## Mo2Cr3C2 (C2/m)
r2SCAN meta-GGA results
calculated E_g: 0.00 eV

## FeIn₅Ru₄ (No. 123), external pressure of 5 GPa
PBEsol+DMFT results
maximum long-time d-shell magnetic moment in the paramagnetic phase: 1.955 μB
max. instantaneous d moment: 2.373 μB
quasiparticle mass enhancement: 2.588

## FeGaNi₂ (No. 123)
rVV10 results
magnetic moment: 0.77 μB per atom
experiment: FeGaNi2 (orthorhombic martensite): saturation moment per atom = 0.792 μB (5 K)

## AgMo (No. 166)
r2SCAN meta-GGA results
volume per atom: 16.3 Å3/atom

## InScSe₂ (No. 164)
SG4 results
softest optical mode frequency at q = 0 (negative if unstable): 45.64 cm^-1

## PtPdTe3Se (P3m1)
RPA@r2SCAN results
remark: doubtful: it includes the strain energy of another functional's geometry
formation energy from the elements: -0.35 eV per atom

## SnGe3Se3Te (Pm)
r2SCAN+rVV10 results
remark: doubtful
electron effective mass m*: 0.49 mₑ

## CoSn₂ (No. 140), [001] axis strained uniaxially by -0.75%
optB88-vdW results
electronic density of states near the Fermi level (within about 0.2 eV): 0.573 states/eV per atom
ΔE vs. the undeformed cell: 0.352 meV atom⁻¹
uniaxial stress (tension positive): -1.023 GPa

## SnPSe (Pnna), -3% biaxial strain in the (001) plane
rev-vdW-DF2 results
calculated E_g^dir: 1.341 eV

## Ag₂RaS₄Si (No. 23), at the lattice parameters of RaAg₂SiSe₄
HSE06 hybrid DFT results
electron effective mass m*: 0.29 mₑ

## SC16 AsGa, [111] axis strained uniaxially by -3%
HSE06 hybrid DFT results
volume per atom: 20.7 Å3/atom
experiment: unstrained AsGa (F-43m): volume = 22.59 Å³/atom (diffraction)

## Co₃Ge₃MoSi (No. 1)
DFT (PBEsol) results
calculated E_g: 0.00 eV

## Ga₂MgN₄Si (No. 25)
HSE06 hybrid DFT results
calculated E_g^dir: 2.956 eV

## Al₂GeMn (No. 63)
DFT (PBEsol) results
electronic density of states near the Fermi level (within about 0.2 eV): 0.465 states/eV per atom
spin polarization around the Fermi energy: -42.48 %
largest local spin magnetic moment μ_spin: 0.426 μB

## Ca₂CdCuO₄ (No. 65)
SevenNet-l3i5 (machine-learned potential) results
remark: without LO-TO splitting
top zone-centre optical mode: 666 cm^-1

## CdO₄Rb₂Ti (No. 82)
DD-r2SCANH results
calculated E_g^dir: 6.409 eV

## Pb3Sn2SSe4 (R3m), -3% biaxial strain in the (0001) plane
MACE-MPA-0 (machine-learned potential) results
volume per atom: 27.9 Å3/atom

## AlCuRu₂ (No. 123)
DFT-LDA results
electronic density of states near the Fermi level (within about 0.2 eV): 0.828 states/eV per atom
⟨v_F⟩: 3.888 10⁵ m/s

## AgCa₂CuF₂S₂ (No. 115)
DFT (PBEsol) results
softest optical mode frequency at q = 0 (negative if unstable): -62.99 cm^-1
strong-absorption edge at α = 10 × 10⁴ cm⁻¹: 3.020 eV
reflectance at 589 nm: 21.58 %
refractive index n (λ = 589 nm): 2.718
imaginary part of the refractive index at 589 nm: 0.201
refractive index n (λ = 193 nm): 2.025

## AuCl₃ (No. 14), biaxially strained by +0.5% in the (001) plane
DFT-LDA results
remark: doubtful
harmonic mean of the directional hole effective masses: 3.055 mₑ

## Mn₂U (No. 74)
r2SCAN meta-GGA results
remark: doubtful: the reference from which the result counts may be unsound
formation energy from the elements: 0.26 eV per atom

## PbMgS2 (Pmmn)
r2SCAN meta-GGA results
mass per unit volume: 5.322 g/cc
average nearest-neighbor distance: 2.570 angstrom
a: 3.990 angstrom
lattice constant b: 4.915 angstrom
lattice constant c: 9.407 angstrom
average distance from the Pb site to its 7 nearest neighbors: 3.127 angstrom

## AsFeNi (No. 189)
DFT (PBEsol) results
remark: not the ground state
magnetic moment: 0.45 μB per atom

## VW5Sn2 (P-4m2)
revTPSS results
electronic density of states near the Fermi level (within about 0.2 eV): 0.551 states/eV per atom

## GaIn₇S₃Se₅ (No. 156), external pressure of 1.5 GPa
optB86b-vdW results
calculated E_g: 0.39 eV

## Cd₂HgO₃ (No. 44)
DFT (PBEsol) results
softest optical mode frequency at q = 0 (negative if unstable): 29.77 cm^-1

## Ag2TeCl6 (R-3), -0.5% biaxial strain in the (11-20) plane
PET-OMAD-S+D3(BJ) (machine-learned potential) results
ΔE vs. the undeformed cell: 0.103 meV atom⁻¹
mean in-plane stress (negative in compression): -0.152 GPa

## PrSCl (P4/nmm)
r2SCAN meta-GGA results
largest local spin magnetic moment μ_spin: 1.870 μB

## RbKCl2F12 (R-3)
HSE06 hybrid DFT results
calculated E_g^dir: 4.669 eV

## MoN₂Ta (No. 187)
r2SCAN meta-GGA results
B_0: 358 GPa

## L12 Rh₃V, biaxially strained by -1.6% in the (001) plane
MS-PBEl results
volume per atom: 13.2 Å3/atom
experiment: unstrained Rh3V (Pm-3m): volume = 13.66 Å³/atom (diffraction)

## AlSc₃ (No. 221), at the lattice parameters of Sc₃Sn
HSE06 hybrid DFT results
calculated E_g: 0.00 eV